Calculated properties

When Ba$_{2}$Cl$_{6}$Sr (#189) (+4.5% shear strain between [1-100] and [0001]) is calculated with DFT-PBEsol, the wavenumber of the lowest-lying optical phonon at the Brillouin zone centre (negative if imaginary) is 54.49 1/cm, the average high-frequency dielectric constant is 3.433 and the isotropically averaged refractive index n(λ → ∞) is 1.853. We ran MS0 on HfO$_{3}$Sn (#167) and found that its hole conductivity effective mass (directional harmonic mean) is 0.541 m0 and its relative energy vs. the R3m polymorph is 93.68 meV/atom. We ran DFT-PBEsol on Ba$_{3}$S$_{9}$Sc$_{2}$Zr (#164) and found that its compression modulus is 68 GPa. We ran hybrid DFT (HSE06) on GdPdZn2Al (Imm2) (remark: without LO-TO splitting) and found that its highest Γ-point phonon frequency is 269 1/cm. When Ba2TiPdO6 (Fm-3m) is calculated with HLE17 (remark: doubtful), the hole conductivity effective mass (directional harmonic mean) is 4.046 m0. When HfGeS (P4/nmm) is calculated with DFT (r2SCAN), the cell volume per atom is 17.4 Å³/atom. As measured, HfGeS (P4/nmm) has a volume of 17.25 Å³/atom (diffraction). We ran N12-SX on MgPt$_{2}$ScY (#119) and found that its density of states within about 0.2 eV of the Fermi energy is 0.556 states/eV per atom. We ran DFT (r2SCAN) on As$_{5}$B$_{4}$In (#44) and found that its highest Gamma-point phonon wavenumber of the calculated cell is 665.9 1/cm. We ran r2SCAN+D3(BJ)-ATM on Bi2Si2O7 (C2/m) (at 12 GPa) and found that its total (electronic + ionic) dielectric constant is 15.9. We ran hybrid DFT (HSE06) on GaIn$_{2}$P$_{2}$Sb (#119) (at 2 GPa) and found that its theoretical E$_{gap}$ is 0.95 eV. When CsRb2KF4 (Imm2, no. 44) is calculated with PET-MAD-S 1.6 (machine-learned potential) (remark: without LO-TO splitting), the highest Γ-point phonon frequency is 306 1/cm. When Al$_{3}$Ni$_{2}$V (#123) is calculated with PBEsol+DMFT, the maximum PM-phase persistent d-shell moment is 0.281 μ_B, the max. instantaneous d moment is 1.879 μ_B and the ratio of the quasiparticle effective mass to the band mass is 1.250. We ran DFT-PBEsol on B$_{4}$InN$_{3}$P$_{2}$ (#8) and found that its density of states within about 0.2 eV of the Fermi energy is 0.131 states/eV per atom. When BaO$_{6}$Os$_{2}$ (#162) is calculated with SevenNet-l3i5 (machine-learned potential), the cell volume per atom is 15.6 Å³/atom. We ran PET-OMAD-S (machine-learned potential) on MoRh2Al (P4/mmm) and found that its formation energy from the elements is -0.61 eV atom⁻¹. When Cd$_{2}$MgS$_{2}$Te (#156) is calculated with DFT (r2SCAN), the density ρ is 4.413 g/cm^3, the mean NN distance is 2.579 Å, the a is 4.263 Å, the unit-cell edge length c is 10.54 Å and the avg. NN distance at the Mg site (4 neighbors) is 2.606 Å. When CGeSi$_{8}$ (#160) is calculated with TM, the density of states within about 0.2 eV of the Fermi energy is 0.073 states/eV per atom. We ran hybrid DFT (HSE06) on Mg$_{2}$S$_{6}$ScW (#146) and found that its cell volume per atom is 19.6 Å³/atom. We ran vdW-DF3-opt1 on InKSe$_{2}$ (#164) and found that its m$_{e}$* is 0.14 m0. When Nb5Mo (Cmmm) is calculated with DFT-PBEsol (remark: without LO-TO splitting), the highest Γ-point phonon frequency is 236 1/cm. We ran hybrid DFT (HSE06) on Na4ZnAs2 (R-3m) (-2.4% biaxial strain in the (0001) plane) (remark: without LO-TO splitting) and found that its highest Γ-point phonon frequency is 329 1/cm. We ran hybrid DFT (HSE06) on Hg$_{2}$MgTe$_{4}$Zn (#115) and found that its a is 4.548 Å, its unit-cell edge length c is 12.87 Å, its density ρ is 6.248 g/cm^3 and its mean NN distance is 2.763 Å. We ran DFT-PBEsol on AsPd$_{5}$Si (#123) and found that its wavenumber of the lowest-lying optical phonon at the Brillouin zone centre (negative if imaginary) is 85.05 1/cm. When AgBiCd (#186) is calculated with SCAN, the theoretical E$_{gap}$ is 0.00 eV. When Au$_{2}$GeHgTe$_{4}$ (#121) is calculated with DFT (r2SCAN), the cell volume per atom is 31.7 Å³/atom. When GeO$_{5}$Sc$_{2}$ (#36) is calculated with DFT-PBEsol, the m$_{e}$* is 0.65 m0. We ran PET-OMat-S (machine-learned potential) on C$_{2}$GeSiTa$_{4}$ (#187) and found that its Hill shear modulus is 111.0 GPa, its Young's modulus E in the Hill approximation is 283.0 GPa, its single-crystal elastic constant C11 is 307.7 GPa, its single-crystal elastic constant C12 is 128.9 GPa, its single-crystal elastic constant C13 is 165.4 GPa and its single-crystal elastic constant C33 is 364.2 GPa. When Hg$_{4}$MgSeTe$_{4}$ (#160) is calculated with DFT-PBEsol, the cell volume per atom is 33.0 Å³/atom. When AlGa$_{3}$N$_{2}$P$_{2}$ (#38) is calculated with hybrid DFT (HSE06), the theoretical E$_{gap}$ is 0.41 eV. When Ge$_{2}$SiSnTe$_{8}$ (#81) is calculated with DFT-PBEsol (remark: doubtful: it relaxed to a cell whose proportions differ from the given one's by over 8%), the theoretical E$_{gap}$ is 0.19 eV. We ran DSH on rock salt strontium selenide (-3.6% biaxial strain in the (001) plane, other dimensions held) and found that its theoretical E$_{gap}$ is 3.47 eV. Experiment gives unstrained SrSe (NaCl type, Fm-3m) an optical gap of 3.73 eV (300 K, absorption edge). When Hf2CSn MAX phase (P63/mmc) is calculated with DFT (r2SCAN), the a is 3.334 Å, the unit-cell edge length c is 14.39 Å, the density ρ is 11.69 g/cm^3, the mean NN distance is 2.475 Å, the minimum distance from Hf to its nearest neighbors is 2.281 Å and the maximum first-shell bond length around hafnium is 2.281 Å. Experiment gives it a = 3.3, c = 14.4 Å and a density of 11.8 g/cm³ (theoretical density from lattice parameters).